Computed values

* TeBr3 (Cm): PBEsol+D3 (remark: doubtful) electron effective mass 1.89 m_e
* C6H9N5Pd (P-1), at 2 GPa: r2SCAN+D3(BJ) volume 8.8 Å³/atom [expt.: C6H9N5Pd (P-1) at ambient pressure: volume = 10.02 Å³/atom (150 K, diffraction)]
* Au3VTe4 (P-42m): HSE06 (remark: doubtful: it includes the strain energy of another functional's geometry) formation energy -0.11 eV/atom
* LaCdPS (R-3m): r2SCAN lattice constant a 4.517 Å, lattice constant c 34.04 Å, density 5.207 g/cm³, mean distance to the nearest neighbour 2.741 Å